DFT results

barium aluminum oxide (P6322) (under +3.6% shear between [1-100] and [0001]) was studied in r²SCAN, where its calculated band gap Eg equals 4.62 eV. Experimentally, BaAl2O4 (P63) has an optical gap of 6.5 eV (roughly, at 10 K, by ultraviolet excitation spectroscopy, on a powder).

In5PSb4 (R3m) (+1.5% biaxial strain in the (0001) plane) was studied in r²SCAN, where its calculated band gap Eg equals 0.00 eV.

Within HSE06, ZrV2C2 (Immm) (on the lattice of TiV2C2) is found to have a calculated band gap Eg of 0.00 eV.

10H-carborundum (P3m1) ((10-10) in-plane biaxial strain of +1%, no out-of-plane cell relaxation) was studied in r²SCAN, where its calculated band gap Eg equals 2.26 eV. In the lab, unstrained SiC (4H, P63mc) shows a band gap of 3.23 eV (300 K).